DFT results

PBEsol predicts that ordered Mg0.5Zn0.5O (P3m1) (-3.6% equibiaxial strain in (0001)) has an electron effective mass of 0.27 m₀. PET-MAD-S 1.6 (machine-learned potential) gives rock-salt SnS (Fm-3m) (remark: doubtful: it includes the strain energy of another functional's geometry) a structural energy difference relative to the Pnma form of 83.06 meV/atom. HSE06@PBE gives SnSi3O8 (Fmm2) a calculated Eg^dir of 5.261 eV. PBE gives GeSc2Se4 (I-4m2) an enthalpy of formation of -1.2 eV atom⁻¹. GFN1-xTB (tight binding) predicts that AlGa4InN6 (P3m1) has a polycrystalline shear modulus in the Voigt-Reuss-Hill approximation of 46.48 GPa, a Hill-averaged Young's modulus of 119.8 GPa, a stiffness matrix element C11 of 161.3 GPa, a stiffness matrix element C12 of 63.54 GPa, a stiffness matrix element C13 of 52.59 GPa and a stiffness matrix element C33 of 191.6 GPa. PBE gives TiO2 (P6222) a volume per atom of 20 Å³/atom. When TiO2 (P42/mnm) is measured, the volume is 10.39 Å³/atom (300 K, diffraction). HSE06@PBE predicts that alpha-GeSe (Pnma) (-2% biaxial strain in the (100) plane) has a calculated Eg^dir of 1.409 eV. Experiment gives unstrained GeSe (Pnma) a smallest direct gap of 1.15 eV (single crystal, room-temperature absorption). MACE-MPA-0 (machine-learned potential) predicts that LuScLa2O6 (P4/mmm) has a lowest zone-centre optic mode frequency (negative when imaginary) of -186.9 cm⁻¹.